Crystal  Symmetry  Method  Lattice parameter along the a axis [Å]  Cell length c [Å]  ρ [g/cm³]  Average nearest-neighbor distance ⟨d<sub>NN</sub>⟩ [Å]  expt.
tetragonal Ca1 Ge1 H1 Ni1  P4/nmm, No. 129  r2SCAN  3.960  7.804  4.678  2.314  a = 3.999, c = 7.76 Å (diffraction)